Formula, Symmetry, System, experiment, Theory, Calculated band gap [eV]
rubidium ferrate, Cmcm, non-spin-polarized, -, AM05, 0.00
Ta3In2Te6, R32, using the Ta3In2Se6 cell parameters, -, PBEsol, 0.00
ordered AgIn0.5Ga0.5Se2, I-4, -, "AgIn0.5Ga0.5Se2 (alloy, I-42d): band gap = 1.4 eV (optical transmission edge)", evGW0@PBEsol, 2.28
C6H10Cl4N4Sn, P-1, at a pressure of 2 GPa, -, HSE06+D3, 2.34